Simulation summary

LuPt4Zr (F-43m) by PBEsol => formation energy -1.0 eV per atom
α-aluminum hydride, -0.8% biaxial strain in the (0001) plane by MACE-MPA-0 (machine-learned potential) => lowest optical phonon at the zone centre (negative if imaginary) 336.8 cm⁻¹
PbSnTe2 (P4/mmm), +2.4% uniaxial strain along [001] by r2SCAN => volume 34 Å³ per atom
GeO2 (I41/amd) by PBE (remark: doubtful: it includes the strain energy of another functional's geometry) => energy relative to the Ima2 structure -0.180 meV/atom
tetragonal potassium niobate by B3LYP => computed smallest direct gap 4.117 eV
Hf3S6Se2Ta, isolated sheet, +3% biaxial strain in its plane by MACE-MPA-0 (machine-learned potential) => energy relative to the unstrained cell 17.75 meV/atom, mean in-plane stress, positive in tension 2.295 N/m
La2GaAl2As (Imm2), +2.4% biaxial strain in the (001) plane by PBEsol => density of states within about 0.2 eV of the Fermi level 0.254 states/eV per atom, energy relative to the unstrained cell 9.495 meV/atom, mean in-plane stress, positive in tension 2.681 GPa
Ge4SiSn5 (Cm) by PBEsol => volume 28 Å³ per atom
CCdSeZr (P3m1), -2% uniaxial strain along [0001] by PBE => lowest optical phonon at the zone centre (negative if imaginary) 74.11 cm⁻¹
PbFCl-type BrFSr, -3% uniaxial strain along [110] by PBE => lattice constant a 4.177 Å, density 4.525 g/cm³, mean distance to the nearest neighbour 2.747 Å, shortest distance from F to its first shell of neighbours 2.523 Å, longest distance from F to its first shell of neighbours 2.523 Å [expt.: unstrained BrFSr (P4/nmm): a = 4.218, c = 7.337 Å]
C5GeSi5Sn (Pm) by PBEsol => density of states within about 0.4 eV of the Fermi level 0.113 states/eV per atom
hcp copper, at 6 GPa by PBEsol => density of states within about 0.2 eV of the Fermi level 0.316 states/eV per atom
HgMgTe2 (R3m) by BLYP => formation energy -0.6 eV per atom
Hf3ScSi8Ti4 (Pm), +2.4% biaxial strain in the (001) plane by PET-OMat-S (machine-learned potential) => energy relative to the unstrained cell 16.34 meV/atom, mean in-plane stress, positive in tension 6.414 GPa
manganese bismuth (P6_3/mmc), -0.75% biaxial strain in the (11-20) plane by LDA => volume 20 Å³ per atom
palladium by optB86b-vdW => density of states at the Fermi level 2.459 states/eV per atom, mean Fermi velocity 2.633 10⁵ m/s, shear modulus (Hill average) 47.37 GPa, Young's modulus (Hill average) 131.2 GPa, elastic constant C11 224.8 GPa, elastic constant C12 171.0 GPa [expt.: shear modulus = 44 GPa (fcc), Young's modulus = 121 GPa (isotropic mean value), C11 = 221 GPa (fcc, single crystal), C12 = 177.1 GPa (single crystal, 293 K, ultrasonic)]
Sr3Ir2O7 (Ccce) by PBE => computed band gap 0.0 eV [expt.: band gap = 0.13 eV (tetragonal Ruddlesden-Popper n=2, quoted earlier experiment)]
Ge9Si7 (P3m1), +0.5% biaxial strain in the (10-10) plane by PBE => lattice constant c 26.14 Å, density 3.955 g/cm³, mean distance to the nearest neighbour 2.418 Å, shortest distance from Si to its first shell of neighbours 2.364 Å, longest distance from Si to its first shell of neighbours 2.456 Å, strain normal to the (10-10) plane -0.202 %
NbO6Pb2Sc (Pmm2) by r2SCAN => longest distance from O to its first shell of neighbours 2.282 Å
TiPtSiGe (Pmc21) by r2SCAN => volume 16 Å³ per atom
Al3InN4 (Pm) by PBE => mean electron effective mass 0.24 electron masses
SnSi3 (R3m), +1.5% biaxial strain in the (0001) plane by LDA (remark: doubtful: the gap is so narrow that the bands may be crossed or inverted) => computed smallest direct gap 0.197 eV
O3-sodium cobalt oxide (R-3m), +2% uniaxial strain along [1-100] by TASK (remark: doubtful: the result may have an error that comes from the set-up or the analysis) => hole mass (harmonic mean over directions) 4.624 m_e
2H-niobium diselenide, +1% biaxial strain in the (0001) plane, other dimensions held by PBE+D3(BJ) => density of states within about 0.2 eV of the Fermi level 0.893 states/eV per atom, energy relative to the unstrained cell 2.240 meV/atom, mean in-plane stress, positive in tension 1.956 GPa
rock-salt cobalt(II) oxide (Fm-3m) by LDA (remark: not the ground state) => net magnetic moment 1.4 μB per atom
Ba2CaO9Ti3 (Amm2) by PBE => volume 13 Å³ per atom
Mn6AlSi (Pm-3) by SevenNet-l3i5 (machine-learned potential) => bulk modulus 192 GPa
Hf2O8TiZr (Pmm2), -1% biaxial strain in the (001) plane by PBEsol => hole mass (harmonic mean over directions) 2.740 m_e, energy relative to the unstrained cell 1.321 meV/atom, mean in-plane stress, positive in tension -1.097 GPa
Mg3CdTe4 (P-43m), +3.38% shear strain between [001] and [110] by PBE => mean distance to the nearest neighbour 2.814 Å, shortest distance from Cd to its first shell of neighbours 2.859 Å, longest distance from Cd to its first shell of neighbours 2.878 Å
Bi2CaFeMn (I-4m2) by PET-OMat-S (machine-learned potential) (remark: without LO-TO splitting) => highest zone-center phonon frequency 198 cm⁻¹
C3Si6Sn (Cm), at 9 GPa by PBEsol => longest distance from C to its first shell of neighbours 1.894 Å, change in volume -5.878 %
Co2GeSi (P21), -1.5% uniaxial strain along [001] by RPBE+SOC => density of states within about 0.4 eV of the Fermi level 0.438 states/eV per atom